According to r²SCAN, orthorhombic Pd3Se [Cmcm] has a lattice parameter a of 7.675 Å, a b lattice parameter of 5.587 Å, a lattice parameter c of 6.216 Å, a crystal density of 9.923 g/cm^3, a mean NN distance of 2.438 Å and a shortest interatomic distance of 2.413 Å.
According to r²SCAN, monoclinic NbBaP2O8 [C2/m] has a lattice parameter a of 8.419 Å, a b lattice parameter of 5.320 Å and a lattice parameter c of 7.859 Å.
According to r²SCAN, the point defect Hf_{Sn} in rock salt tin selenide (6.25% Hf doping) has a lattice parameter a of 6.008 Å, a doped-site bond distance d_avg, averaged over the 6 nearest neighbours of 2.732 Å and a ΔV/V (per-atom volumes) of -0.343 %.
According to PBEsol, trigonal Ag2AuLa6 [P-3m1] has a lattice parameter a of 5.445 Å, a lattice parameter c of 10.11 Å, a crystal density of 7.972 g/cm^3, a mean NN distance of 3.109 Å and a shortest interatomic distance of 3.045 Å.
According to HSE06, the point defect Ru_{Nb} in triclinic niobium pentoxide [P-1] (on 1 of 8 sublattice sites) has a lattice parameter a of 3.818 Å, a b lattice parameter of 3.955 Å, a lattice parameter c of 6.655 Å, a doped-site bond distance d_avg, averaged over the 6 nearest neighbours of 1.947 Å and a ΔV/V (per-atom volumes) of -1.036 %.
According to r²SCAN, Ta23TiAl6C18 [P31m] has a lattice parameter a of 5.400 Å and a lattice parameter c of 24.18 Å.
According to r2SCAN+D3(BJ), Cl substituting for S (site 2 of 8) in ZrTi2SnS8 [P3m1] (1 in 24) has a lattice parameter a of 3.538 Å, a lattice parameter c of 23.47 Å, a doped-site bond distance d_avg, averaged over the 3 nearest neighbours of 2.661 Å and a ΔV/V (per-atom volumes) of -0.316 %.
According to r²SCAN, monoclinic Cu8Ni3Pt5 [C2/m] has a lattice parameter a of 8.584 Å, a b lattice parameter of 2.677 Å and a lattice parameter c of 17.95 Å.
At the r²SCAN level, the point defect Sn_{Ge} in tetragonal Sr3GeO5 [I4/mcm] (on 1 of 4 sublattice sites) shows a lattice parameter a of 6.887 Å, a lattice parameter c of 11.45 Å, a doped-site bond distance d_avg, averaged over the 4 nearest neighbours of 1.924 Å and a ΔV/V (per-atom volumes) of 2.045 %.
According to r²SCAN, the point defect Mn_{Ta} in orthorhombic tantalum pentoxide [Cmmm] (on 1 of 12 sublattice sites) has a lattice parameter a of 3.829 Å, a b lattice parameter of 12.94 Å, a lattice parameter c of 3.839 Å, a doped-site bond distance d_avg, averaged over the 6 nearest neighbours of 1.892 Å and a ΔV/V (per-atom volumes) of -1.445 %.
According to PBEsol, the point defect Pb_{Sb} in a sheet of SbSeO (on 1 of 10 sublattice sites) has a lattice parameter a of 3.608 Å, a b lattice parameter of 14.73 Å, a thickness between the outermost atoms of 2.039 Å, a doped-site bond distance d_avg, averaged over the 3 nearest neighbours of 2.438 Å and a ΔA_atom/A_atom of -0.941 %.
According to r²SCAN, the point defect Zr_{Ti} in monoclinic Nb2TiC2 [C2/c] (on 1 of 6 sublattice sites) has a lattice parameter a of 5.416 Å, a b lattice parameter of 9.435 Å, a lattice parameter c of 5.421 Å, a doped-site bond distance d_avg, averaged over the 4 nearest neighbours of 2.260 Å and a ΔV/V (per-atom volumes) of 1.390 %.
At the r²SCAN level, the point defect Hf_{Cu} (site 1 of 2) in enargite-type copper thiophosphate (on 1 of 12 sublattice sites) shows a lattice parameter a of 7.298 Å, a b lattice parameter of 6.231 Å, a lattice parameter c of 6.262 Å, a doped-site bond distance d_avg, averaged over the 4 nearest neighbours of 2.416 Å and a ΔV/V (per-atom volumes) of 3.961 %.
According to HSE06, the point defect Y_{La} in monoclinic Al3LaO6 [C2/c] (on 1 of 4 sublattice sites) has a lattice parameter a of 10.79 Å, a b lattice parameter of 8.838 Å, a lattice parameter c of 6.156 Å, a doped-site bond distance d_avg, averaged over the 8 nearest neighbours of 2.492 Å and a ΔV/V (per-atom volumes) of -1.728 %.
According to r²SCAN, Cr substituting for Al in Pt3Al [Pm-3m] (1 in 8) has a lattice parameter a of 3.893 Å, a doped-site bond distance d_avg, averaged over the 12 nearest neighbours of 2.757 Å and a ΔV/V (per-atom volumes) of 0.178 %.
At the r²SCAN level, orthorhombic Hf2Ti3C2N3 [Imm2] shows a lattice parameter a of 3.135 Å, a b lattice parameter of 4.375 Å and a lattice parameter c of 15.64 Å.
At the r2SCAN+D3(BJ) level, Rh substituting for Bi (6-fold site) in laitakarite (Bi4Se3) [R-3m] (1 in 16) shows a lattice parameter a of 4.249 Å, a lattice parameter c of 39.70 Å, a doped-site bond distance d_avg, averaged over the 6 nearest neighbours of 2.573 Å and a ΔV/V (per-atom volumes) of -3.397 %.
At the PBEsol level, the point defect Hf_{La} in tetragonal PtLaGe3 [I4mm] (on 1 of 5 sublattice sites) shows a lattice parameter a of 4.515 Å, a lattice parameter c of 9.691 Å, a doped-site bond distance d_avg, averaged over the 17 nearest neighbours of 3.395 Å and a ΔV/V (per-atom volumes) of -0.578 %.
At the r²SCAN level, the point defect O_{C} (site 3 of 7) in rhombohedral Nb2Ta3V2C7 [R3m] (4.76% O doping) shows a lattice parameter a of 3.119 Å, a lattice parameter c of 53.07 Å, a doped-site bond distance d_avg, averaged over the 6 nearest neighbours of 2.372 Å and a ΔV/V (per-atom volumes) of 0.735 %.
At the PBEsol level, trigonal AlMn8NbHf2 [P3m1] shows a lattice parameter a of 4.757 Å and a lattice parameter c of 7.873 Å.
At the r²SCAN level, the point defect Sn_{Ga} (site 1 of 2) in tetragonal Al4Ga3As7 [I-4m2] (on 1 of 6 sublattice sites) shows a lattice parameter a of 4.054 Å, a lattice parameter c of 39.84 Å, a doped-site bond distance d_avg, averaged over the 4 nearest neighbours of 2.650 Å and a ΔV/V (per-atom volumes) of 2.429 %.
According to r²SCAN, the point defect Ti_{V} (site 1 of 2) in rhombohedral ordered Ta0.5Nb0.5VO3 [R3] (on 1 of 8 sublattice sites) (remark: doubtful) has a lattice parameter a of 5.126 Å, a lattice parameter c of 14.67 Å, a doped-site bond distance d_avg, averaged over the 6 nearest neighbours of 2.062 Å and a ΔV/V (per-atom volumes) of 0.327 %.
In the lab, TaS2 (P63/mmc) shows a = 3.332, c = 23.62 Å (4Hb). According to r2SCAN+rVV10, 4Hb-tantalum disulfide [P63/mmc] has a lattice parameter a of 3.344 Å and a lattice parameter c of 23.92 Å.
According to r²SCAN, rhombohedral PtRu [R-3m] has a lattice parameter a of 2.733 Å, a lattice parameter c of 13.37 Å, a crystal density of 17.05 g/cm^3, a mean NN distance of 2.731 Å and a shortest interatomic distance of 2.731 Å.
According to PBEsol, the point defect Sr_{Ca} (8-fold site) in triclinic Zn3RhCa3 [P-1] (on 1 of 12 sublattice sites) has a lattice parameter a of 4.159 Å, a b lattice parameter of 5.753 Å, a lattice parameter c of 14.57 Å, a doped-site bond distance d_avg, averaged over the 8 nearest neighbours of 3.183 Å and a ΔV/V (per-atom volumes) of 1.157 %.
According to r²SCAN, monoclinic MoMgF5 [C2/c] (remark: not the ground state) has a lattice parameter a of 8.618 Å, a b lattice parameter of 6.393 Å and a lattice parameter c of 7.507 Å.
At the r²SCAN level, orthorhombic Cu8WTi7 [Amm2] shows a lattice parameter a of 3.129 Å, a b lattice parameter of 6.150 Å and a lattice parameter c of 23.34 Å.
In experiments on Sb2Se2Te (R3m), a = 4.112, c = 29.495 Å (diffraction). At the rVV10 level, Sb2Se2Te [R3m] shows a lattice parameter a of 4.215 Å and a lattice parameter c of 29.30 Å.
According to r²SCAN, the point defect In_{Cd} in monoclinic ordered Cs0.5Rb1.5CdSn [Pm] (12.5% In doping) has a lattice parameter a of 7.122 Å, a b lattice parameter of 6.625 Å, a lattice parameter c of 7.535 Å, a doped-site bond distance d_avg, averaged over the 2 nearest neighbours of 2.781 Å and a ΔV/V (per-atom volumes) of -0.626 %.
According to r2SCAN+rVV10, Ta substituting for In in Bi2Te3-type In2Te3 [R-3m] (7.14% Ta) has a lattice parameter a of 4.249 Å, a lattice parameter c of 30.08 Å, a doped-site bond distance d_avg, averaged over the 6 nearest neighbours of 2.825 Å and a ΔV/V (per-atom volumes) of 1.753 %.
According to r²SCAN, NbPt [Pmma] has a lattice parameter a of 4.625 Å, a b lattice parameter of 2.789 Å, a lattice parameter c of 5.029 Å, a crystal density of 14.74 g/cm^3, a mean NN distance of 2.789 Å and an average distance between Pt and its 12 nearest neighbours of 2.840 Å.
According to r²SCAN, the point defect Si_{N} in cubic ZnN2O6 [Pa-3] (on 1 of 8 sublattice sites) has a lattice parameter a of 7.592 Å, a doped-site bond distance d_avg, averaged over the 3 nearest neighbours of 1.556 Å and a ΔV/V (per-atom volumes) of 4.095 %.